SrZn₂Ge₂ (space group I4/mmm) was studied in r2SCAN meta-GGA, where its lattice constant a equals 4.386 Å, its lattice constant c equals 10.54 Å, its density equals 5.960 g/cm³ and its mean distance to the nearest neighbour equals 2.719 Å. In the lab, it shows a = 4.391, c = 10.632 Å (powder XRD). AlGaPAs (space group Pmm2) was studied in DFT (PBEsol), where its lattice constant a equals 3.933 Å, its lattice constant b equals 3.935 Å, its lattice constant c equals 5.562 Å, its density equals 3.908 g/cm³ and its mean distance to the nearest neighbour equals 2.395 Å. Within DFT (PBE), In₂GaAs₃ (space group Cc) is found to have a lattice constant a of 7.389 Å, a lattice constant b of 12.82 Å, a lattice constant c of 7.379 Å, a density of 5.276 g/cm³, a mean distance to the nearest neighbour of 2.559 Å and a β of the conventional cell of 109.3 °. Within PBE+U, YCr₃ZnO₈ (space group P3m1) is found to have a lattice constant a of 5.954 Å and a lattice constant c of 5.076 Å. SnSi (space group F-43m) was studied in DFT (PBEsol), where its lattice constant a equals 5.996 Å, its density equals 4.523 g/cm³, its mean distance to the nearest neighbour equals 2.596 Å, its shortest distance from Sn to its first shell of neighbours equals 2.596 Å and its longest distance from Sn to its first shell of neighbours equals 2.596 Å. Within PBE+D3(BJ), ScNbN₂I₂ (space group P-6m2) is found to have a lattice constant a of 3.546 Å, a lattice constant c of 10.68 Å, a density of 5.992 g/cm³, a mean distance to the nearest neighbour of 2.278 Å, a shortest distance from I to its first shell of neighbours of 2.850 Å and a longest distance from I to its first shell of neighbours of 2.850 Å. YSc₂In₃N₆ (space group P3m1) (+1% (0001) biaxial strain) was studied in DFT (PBEsol), where its lattice constant a equals 3.328 Å, its lattice constant c equals 15.71 Å, its density equals 6.690 g/cm³, its mean distance to the nearest neighbour equals 2.315 Å, its shortest distance from Sc to its first shell of neighbours equals 2.269 Å and its longest distance from Sc to its first shell of neighbours equals 2.303 Å. Within DFT (PBEsol), LiSrTiH₆ (space group F-43m) (under uniaxial strain of -2% in the [111] direction) is found to have a lattice constant a of 7.561 Å, a density of 2.283 g/cm³, a mean distance to the nearest neighbour of 1.940 Å, a shortest distance from Li to its first shell of neighbours of 1.904 Å, a longest distance from Li to its first shell of neighbours of 1.963 Å and a mean transverse strain of 0.717 %. Within DFT (PBE), Cs₂LiInBr₆ (space group I4/mmm) is found to have a lattice constant a of 7.840 Å, a lattice constant c of 11.08 Å, a density of 4.228 g/cm³ and a mean distance to the nearest neighbour of 2.972 Å. NbMo₂WSe₈ (space group Pmm2) (-0.75% (010) biaxial strain) was studied in r2SCAN+D3(BJ), where its lattice constant a equals 3.317 Å, its lattice constant b equals 12.93 Å, its lattice constant c equals 5.749 Å, its density equals 7.411 g/cm³, its mean distance to the nearest neighbour equals 2.530 Å and its shortest distance from Mo to its first shell of neighbours equals 2.526 Å. SnZnGe2N4 (space group Cm) was studied in r2SCAN meta-GGA, where its lattice constant a equals 8.994 Å, its lattice constant b equals 5.617 Å, its lattice constant c equals 5.132 Å, its density equals 5.928 g/cm³, its mean distance to the nearest neighbour equals 1.900 Å and its β of the conventional cell equals 123.6 °. Within DFT (PBE), LiAuTe (space group Fddd) (under uniaxial strain of -1.5% in the [010] direction) is found to have a lattice constant a of 10.15 Å, a lattice constant b of 10.63 Å, a lattice constant c of 11.97 Å, a density of 6.822 g/cm³, a mean distance to the nearest neighbour of 2.687 Å and a shortest distance from Te to its first shell of neighbours of 2.607 Å.